Simulation summary

Calculations on monoclinic Ga1 In5 Sb6(100) (C2, No. 5) (20.5 Å film) with hybrid DFT (HSE06) yield a theoretical band-gap energy of 0.81 eV.
With HSEsol, we obtain for the (101) surface of MgSc4Ag5 (P4/mmm) (9.8 Å film) a theoretical band-gap energy of 0.00 eV.
Calculations on the (100) surface of Hf4TiN5 (I4/m) (3.5 Å film) with hybrid DFT (HSE06) yield a theoretical band-gap energy of 0.00 eV.
Calculations on BaCa2Mg (P4mm) with hybrid DFT (HSE06) yield a theoretical band-gap energy of 0.00 eV.
Calculations on trigonal Ag2 Au3 In4 (P3m1, No. 156) with HSEsol yield a theoretical band-gap energy of 0.00 eV.
Calculations on triclinic As2 Co1 Mg2 O8 (P-1, No. 2) with hybrid DFT (HSE06) yield a theoretical band-gap energy of 4.07 eV.
With WC, we obtain for the (010) surface of TlSbO4 (Cmmm) (10.8 Å film) a theoretical band-gap energy of 0.34 eV.
Calculations on orthorhombic F4 Mg1 Pd1(010) (Cmmm, No. 65) (13.3 Å film) with HISS yield a theoretical band-gap energy of 0.00 eV.
With hybrid DFT (HSE06), we obtain for a (10-10)-oriented slab of Al1 Mn2 O6 (about 8 Å thick (on the ordered crystal's own axes), with Fe for the outermost Mn) (remark: doubtful) a theoretical band-gap energy of 0.83 eV.
With DFT (r2SCAN), we obtain for orthorhombic Pt1 Rb2 Te2(100) (Immm, No. 71) (10.0 Å film) a theoretical band-gap energy of 0.00 eV.
With v2-sregTM, we obtain for tetragonal Co4 Cu2 Ni1 Pd1 (P4/mmm, No. 123) a theoretical band-gap energy of 0.00 eV.
With HSEsol, we obtain for orthorhombic Co2 Ni3 Pt1 (Amm2, No. 38) a theoretical band-gap energy of 0.00 eV.
With optB88-vdW, we obtain for the (010) surface of monoclinic antimony(III) selenide (Sb2Se3) (P2_1/m, No. 11) (8.0 Å film) a theoretical band-gap energy of 1.24 eV. When bulk Sb2Se3 (Pnma) is measured, the band gap is 1.2 eV (300 K).
With N12-SX, we obtain for orthorhombic Cd1 Hg2 S2 Se1 (Cmc2_1, No. 36) a theoretical band-gap energy of 0.80 eV.
With hybrid DFT (HSE06), we obtain for tetragonal C1 Cu1 Y1 (P4_2/mmc, No. 131) a theoretical band-gap energy of 0.00 eV.
Calculations on tetragonal Co1 Cu8(001) (I4/mmm, No. 139) (5.3 Å film) with hybrid DFT (HSE06) yield a theoretical band-gap energy of 0.00 eV.
Calculations on hexagonal Ca3 In3 Pt2(10-10) (P-62m, No. 189) (12.7 Å film) with vdW-DF-cx yield a theoretical band-gap energy of 0.00 eV.
Calculations on a (10-10)-oriented slab of Ge2 Mn3 Si1 Zr3 (about 11 Å thick (on the ordered crystal's own axes), with Sn for the outermost Ge) with hybrid DFT (HSE06) yield a theoretical band-gap energy of 0.00 eV.
With HISS, we obtain for orthorhombic Al6 Cu5 Rh1(010) (Cmmm, No. 65) (12.6 Å film) a theoretical band-gap energy of 0.00 eV.
With SG4, we obtain for trigonal Ca2 Ru1 Zn6(0001) (P-3m1, No. 164) (17.4 Å film) a theoretical band-gap energy of 0.00 eV.
With DFT-PBEsol, we obtain for tetragonal Ag3 Mn1 Se4(100) (I-42m, No. 121) (5.8 Å film) a theoretical band-gap energy of 0.00 eV.
Calculations on the (110) surface of YMnAu4 (P4/mmm) (10.0 Å film) with hybrid DFT (HSE06) yield a theoretical band-gap energy of 0.00 eV.
Calculations on trigonal Co1 O8 Re2 (P-3m1, No. 164) with DFT (LDA) yield a theoretical band-gap energy of 0.00 eV.
With DFT (LDA), we obtain for orthorhombic ordered CdS0.5Se0.5(001) (Pmmn, No. 59) (7.8 Å film) a theoretical band-gap energy of 0.00 eV.
With hybrid DFT (HSE06), we obtain for hexagonal B1 C1 Na1(11-20) (P6_3/mmc, No. 194) (5.6 Å film) a theoretical band-gap energy of 1.64 eV.
With DFT (r2SCAN), we obtain for monoclinic Ag2 Ge1 S3(001) (P2_1/c, No. 14) (11.7 Å film) a theoretical band-gap energy of 1.99 eV. In experiments on bulk Ag2 Ge1 S3 (Cmc21), the band gap is 1.98 eV (optical absorption edge).
Calculations on a two-dimensional crystal of monoclinic Br2 Cl1 Cr1 (C2/m, No. 12) (2 layers) with DFT (LDA) yield a theoretical band-gap energy of 1.24 eV.
With evGW@r²SCAN, we obtain for triclinic F5 Ge1 Sb1 (P1, No. 1) a theoretical band-gap energy of 7.81 eV.
With hybrid DFT (HSE06), we obtain for monoclinic Hf2 In1 (P2_1/m, No. 11) a theoretical band-gap energy of 0.00 eV.
With HSE03, we obtain for the (110) surface of Mg4Pd5Au (P4/mmm) (9.1 Å film) a theoretical band-gap energy of 0.00 eV.
Calculations on monoclinic Hg2 In1 Se1(010) (C2/m, No. 12) (10.2 Å film) with DFT (r2SCAN) yield a theoretical band-gap energy of 0.25 eV.
With PBEsol+DMFT, we obtain for tetragonal Mo1 N1 Zr1 (P4/nmm, No. 129) a theoretical band-gap energy of 0.00 eV.